O3-NaScO₂ (R3̄m, no. 166), at 2 GPa by WC => volume 11 Å³/atom; vs observed: NaScO2 (R-3m) at ambient pressure: volume 11.77 Å³/atom (diffraction)
CaGaSiH (P3m1, no. 156), -1.5% biaxial strain in the (0001) plane by PBEsol => volume 16 Å³/atom; vs observed: unstrained CaGaSiH (P3m1): volume 17.26 Å³/atom (diffraction)
GeSi3 (P-4m2) by PBEsol => volume 21 Å³/atom
CaMg2Sb2 (P-3m1), -1.5% biaxial strain in the (0001) plane by PBEsol+D3(BJ) => volume 26 Å³/atom; vs observed: unstrained CaMg2Sb2 (P-3m1): volume 28.51 Å³/atom (diffraction)
TiWIrAl (F-43m) by r2SCAN => volume 15 Å³/atom
CdAu₃ (Pm3̄m, no. 221) by LDA => volume 17 Å³/atom; vs observed: CdAu3 (P4/mmm): volume 17.46 Å³/atom (diffraction)
BaGaGeH (P3m1, no. 156) by PET-MAD-S 1.6 (machine-learned potential) => volume 21 Å³/atom
double perovskite Ba₂CdWO₆ by PET-OMAD-S+D3(BJ) (machine-learned potential) => volume 14 Å³/atom
ZnSe by revPBE+D3 => volume 22 Å³/atom; vs observed: volume 22.55 Å³/atom (diffraction)
D03 Ta₃W by PBEsol => volume 17 Å³/atom
fcc Ca (Fm3̄m, no. 225), +2% biaxial strain in the (111) plane by PBE => volume 41 Å³/atom; vs observed: unstrained Ca (Fm-3m): volume 43.63 Å³/atom (299 K, diffraction)
InAlO₃ (R3m, no. 160) by rSCAN => volume 11 Å³/atom
Zr3CN2 (P-3m1) by PBEsol => volume 12 Å³/atom
CdO (Fm-3m) by PBEsol => volume 13 Å³/atom; vs observed: volume 12.94 Å³/atom (diffraction)
brucite MgH2O2 (P-3m1) by PBE+rVV10L => volume 8 Å³/atom; vs observed: volume 8.15 Å³/atom (diffraction)
alpha-BeSO₄, -1% biaxial strain in the (001) plane by LDA => volume 11 Å³/atom; vs observed: unstrained BeSO4 (I-4): volume 11.59 Å³/atom (diffraction)